Compound, Space group, Case, Theory, Remark, Result, experiment
TiSnS2Te2, "P-3m1, No. 164", -, DFT-LDA, doubtful: it relaxed to a cell whose proportions differ from the given one's by over 8%, density of states N(E) averaged over approximately EF ± 0.2 eV 0.534 states/eV per atom, -
ZrTaTi2Si4, Pmmm, -, r²SCAN+rVV10, -, density of states N(E) averaged over approximately EF ± 0.2 eV 0.508 states/eV per atom, -
Zn4P, "Pm-3m, No. 221", -, vdW-DF2, -, density of states N(E) averaged over approximately EF ± 0.2 eV 0.510 states/eV per atom; elastic stiffness coefficient c11 7.37 GPa; elastic stiffness coefficient c12 14.24 GPa; elastic stiffness coefficient c44 -1.97 GPa, -
ZrTa3Si2, Fmm2, -, AM05, -, density of states N(E) averaged over approximately EF ± 0.2 eV 0.594 states/eV per atom, -
Co3Ni, R-3m, "+3% biaxial strain in the (0001) plane, other dimensions held", DFT-LDA, -, density of states N(E) averaged over approximately EF ± 0.2 eV 1.243 states/eV per atom; mean Fermi velocity ⟨vF⟩ 2.733 10⁵ m/s; degree of spin polarisation around EF -73.19 %; highest spin moment of any atom 1.617 Bohr magnetons, -
Ru3Rh3Al2, "Pmmm, No. 47", -, r2SCAN meta-GGA, -, density of states N(E) averaged over approximately EF ± 0.2 eV 1.129 states/eV per atom, -
PtTa2S4Se2, "C2/m, No. 12", under uniaxial strain of -1.2% in the [010] direction, rev-vdW-DF2, -, "density of states N(E) averaged over approximately EF ± 0.2 eV 0.158 states/eV per atom; strain energy Es 1.582 meV atom⁻¹; uniaxial stress (+ tensile, − compressive) -1.961 GPa", -
D019 Fe3Ga, "P6_3/mmc, No. 194", -, WC, -, density of states N(E) averaged over approximately EF ± 0.2 eV 0.799 states/eV per atom; degree of spin polarisation around EF 11.83 %; highest spin moment of any atom 2.119 Bohr magnetons; magnetocrystalline anisotropy energy (positive for an easy axis) -0.157 meV atom⁻¹; magnetocrystalline anisotropy constant K (K > 0 for an easy axis) -2.137 MJ/m³; orbital moment of the most magnetic element 0.065 Bohr magnetons, Fe3Ga (Fm-3m): ordered moment = 2.5 μB (for Fe)
PtAuO2, P2/m, -1% uniaxial strain along [001], TM, -, density of states N(E) averaged over approximately EF ± 0.2 eV 0.379 states/eV per atom, -
Hf7AlN2, "Fm-3m, No. 225", -, WC, -, density of states N(E) averaged over approximately EF ± 0.2 eV 0.842 states/eV per atom, -
Zr3TaC2N2, "R-3m, No. 166", +2% isotropic strain within the (0001) plane, DFT (PBEsol), -, density of states N(E) averaged over approximately EF ± 0.2 eV 0.300 states/eV per atom; strain energy Es 14.73 meV atom⁻¹; avg. in-plane stress (+ = tension) 9.864 GPa, -
Cs2BiF6, "Fm-3m, No. 225", -, r2SCAN meta-GGA, "doubtful: the average over energy may be far from the value at the Fermi level itself, and can even change the other way", density of states N(E) averaged over approximately EF ± 0.2 eV 0.544 states/eV per atom, -